{"compound": "rhombohedral KAsF6", "space_group": "R-3", "method": "r2SCAN", "volume per atom [Å³/atom]": 15.6, "experimental value": "volume = 14.17 Å³/atom (291 K, diffraction)"}
{"compound": "BeAlB", "space_group": "F-43m", "method": "r2SCAN", "volume per atom [Å³/atom]": 10.1}
{"compound": "YCd3", "space_group": "Fm-3m", "method": "PBEsol", "volume per atom [Å³/atom]": 21.9, "experimental value": "volume = 25.45 Å³/atom (diffraction)"}
{"compound": "PrCd2", "space_group": "P6/mmm", "method": "r2SCAN", "volume per atom [Å³/atom]": 25.9, "experimental value": "PrCd2 (P-3m1): volume = 25.29 Å³/atom (diffraction)"}
{"compound": "ThRuTe", "space_group": "F-43m", "method": "r2SCAN", "volume per atom [Å³/atom]": 24.9}
{"compound": "K4OBr2", "space_group": "I4/mmm", "method": "vdW-DF-cx", "volume per atom [Å³/atom]": 31.1, "experimental value": "volume = 31.25 Å³/atom (diffraction)"}
{"compound": "ScGaN2", "space_group": "Pmc21", "method": "r²SCAN+rVV10", "volume per atom [Å³/atom]": 12.7}
{"compound": "AgSiBTe4", "space_group": "I-4", "method": "r²SCAN+rVV10", "volume per atom [Å³/atom]": 27.1}